DFT results

Compound & Symmetry & observed & Method & Result \\
\hline
zinc-blende GaP & - & band gap 2.25 eV (zincblende, indirect) & DFT (r2SCAN) & calculated band gap 1.84 eV \\
MnGeO4 & P21/c, No. 14 & - & a Pourbaix diagram (r²SCAN+U, with tabulated energies of ions and oxides) & largest share of its atoms other than O and H that dissolve or leave as gas at pH 0 from 1.23 to 1.8 V 100 %; volume of the solids with oxygen that it turns into where it is least stable at pH 0 from 1.23 to 1.8 V, over its own 0.0; largest driving force to decompose in water at pH 0 from 1.23 to 1.8 V 0.12 eV per atom \\
LaLuOs4P4 & P4/mmm, No. 123 & - & DFT (r2SCAN) & calculated band gap 0.00 eV \\
Ra2OSe & Pmmn & - & DFT (r2SCAN) & energy of formation -2.37 eV per atom \\